Task: estimate the r²SCAN result for HfV<sub>2</sub>N in Cmmm, no. 65 (in the unit cell of HfTi<sub>2</sub>N).
Answer: calculated band-gap energy 0.00 eV

Task: estimate the HSE result for BaCu<sub>3</sub>O<sub>4</sub> in Cmmm, no. 65 (remark: doubtful).
Answer: calculated band-gap energy 2.46 eV

Q: What does GGA-PBEsol give for La<sub>4</sub>Ga<sub>2</sub>O in I4/mmm, no. 139?
A: The calculated band-gap energy is 0.00 eV.

Task: estimate the HSE result for Ta<sub>3</sub>Pd in Cmmm, no. 65.
Answer: calculated band-gap energy 0.00 eV

Measurements on unstrained SnTiO3 (R-3) find a band gap of 1.82 eV (powder, diffuse reflectance).
Task: estimate the r²SCAN result for SnTiO<sub>3</sub> in I4/m, no. 87 (in the unit cell of PbTiO<sub>3</sub>).
Answer: calculated band-gap energy 1.58 eV

Task: estimate the rSCAN result for Sr2Au2PAs in P-6m2 (+2.4% uniaxial strain along [11-20]).
Answer: calculated band-gap energy 0.00 eV

Task: estimate the PBEsol+D3(BJ) result for anticotunnite Li<sub>2</sub>S.
Answer: calculated band-gap energy 3.64 eV

Task: estimate the B3PW91 result for SrMoS<sub>4</sub> in I4<sub>1</sub>/amd, no. 141.
Answer: calculated band-gap energy 2.26 eV

Q: What does GGA-PBEsol give for Y<sub>2</sub>CoNi<sub>4</sub>Sn<sub>3</sub> in P-4m2, no. 115?
A: The calculated band-gap energy is 0.00 eV.

Q: What does r²SCAN give for Hf<sub>2</sub>FeIr<sub>3</sub> in Cmmm, no. 65 (+0.75% uniaxial strain parallel to [001])?
A: The calculated band-gap energy is 0.00 eV.

Task: estimate the GGA-PBEsol result for MgCd<sub>2</sub>Hg<sub>2</sub>Te<sub>5</sub> in I-4m2, no. 119.
Answer: calculated band-gap energy 0.22 eV

Task: estimate the GW (G0W0 from r2SCAN) result for Cu<sub>3</sub>AuS<sub>2</sub> in R32, no. 155 (+4.5% uniaxial strain parallel to [0001]) (remark: doubtful: the step to a band edge, which was taken from another method's bands, may not hold here).
Answer: calculated band-gap energy 1.57 eV

Task: estimate the DD-RSH-CAM result for Sb<sub>4</sub>TeSe<sub>3</sub>Cl<sub>4</sub> in P3m1, no. 156 (-1.6% (0001) biaxial strain).
Answer: calculated band-gap energy 1.86 eV

Q: What does GFN1-xTB (tight binding) give for B<sub>8</sub>P<sub>6</sub>SbAs in Amm2, no. 38 (-1.2% uniaxial strain parallel to [001])?
A: The calculated band-gap energy is 1.54 eV.

Experimentally, Al2O3 (sapphire, R-3c) at ambient pressure has a band gap of 8.86 eV (perpendicular orientation).
Task: estimate the GLLB-SC result for post-perovskite Al<sub>2</sub>O<sub>3</sub> (under 4.5 GPa pressure).
Answer: calculated band-gap energy 8.17 eV

Q: What does DD-r2SCANH+SOC give for CGa<sub>4</sub>I<sub>6</sub>O in R3m, no. 160 (under 1 GPa pressure)?
A: The calculated band-gap energy is 2.52 eV.